Calculated properties

Measurements on Sb2O3 (Pccn) find a band gap of 3.32 eV (powder, UV-Vis diffuse reflectance). Calculations on orthorhombic Sb2O3 [Pccn, no. 56] with PBE yield a computed bandgap energy of 2.05 eV.
Calculations on a two-dimensional (2D) nanosheet of C2 Ge1 Sn1 with PBEsol yield a lattice constant a of 3.393 Å, an average nearest-neighbor distance ⟨d_NN⟩ of 1.913 Å, an out-of-plane distance between the outermost atoms of 0.000 Å, a mean bond length at the Ge site for 3-fold coordination of 1.894 Å and a mean bond length at the Sn site for 3-fold coordination of 2.031 Å.